Simulation summary

Within r2SCAN+rVV10, HgSnS (P21/m) is found to have a bulk modulus of 19 GPa. orthorhombic Sc3TaN4 (#65) was studied in r2SCAN+rVV10, where its bulk modulus equals 252 GPa. Within r2SCAN, ZrFe6Sn6 (P6/mmm) is found to have a bulk modulus of 115 GPa. Sc2Hf3Ge4 (P21/c) was studied in r2SCAN+rVV10, where its bulk modulus equals 121 GPa. cubic Mn15Ni16Zn (#225) was studied in r2SCAN, where its bulk modulus equals 153 GPa. orthorhombic HoTcAl (#74) was studied in r2SCAN, where its bulk modulus equals 129 GPa. orthorhombic Ca3Co2Sn7 (#65) was studied in r2SCAN, where its bulk modulus equals 57 GPa. Within r2SCAN+D4, monoclinic Sb2PSe2 (#12) is found to have a bulk modulus of 30 GPa. rhombohedral Ni2Te4Br (#166) was studied in r2SCAN+rVV10, where its bulk modulus equals 54 GPa. tetragonal ordered Mg0.75Cd0.125Zn0.125O (#123) was studied in r2SCAN, where its bulk modulus equals 165 GPa. rhombohedral ZrNb3C4 (#166) was studied in PBEsol, where its bulk modulus equals 299 GPa. monoclinic SnTe3 (#11) was studied in r2SCAN+rVV10, where its bulk modulus equals 22 GPa. orthorhombic ZrNbSb (#62) was studied in r2SCAN, where its bulk modulus equals 143 GPa. Within r2SCAN+rVV10, Na3HoI6 (C2) is found to have a bulk modulus of 13 GPa. Within LDA, rock-salt HfN (Fm-3m) is found to have a bulk modulus of 303 GPa. When it is measured, the bulk modulus is 260 GPa. Within r2SCAN+rVV10, Ca6Bi3O2 (I4/mmm) is found to have a bulk modulus of 50 GPa. Within r2SCAN, HfGaGe (Cmcm) is found to have a bulk modulus of 118 GPa. Within r2SCAN, cubic Ta3Re (#225) is found to have a bulk modulus of 250 GPa. hexagonal ThFeCo4Si3 (#176) was studied in r2SCAN, where its bulk modulus equals 169 GPa. CoIn3Al8Sb12 (P1) was studied in r2SCAN+rVV10, where its bulk modulus equals 54 GPa. Within r2SCAN, triclinic Cs8Cd8MnIn7F48 (#2) is found to have a bulk modulus of 33 GPa. monoclinic PbIn2S4 (#12) was studied in r2SCAN, where its bulk modulus equals 54 GPa. Within PBEsol, fluorite-type copper dialuminide is found to have a bulk modulus of 106 GPa. Measurements on CuAl2 (I4/mcm) find a bulk modulus of 113.4 GPa (4.2 K, ultrasonic pulse-echo). Within LDA, FeSi-type PdAl is found to have a bulk modulus of 178 GPa.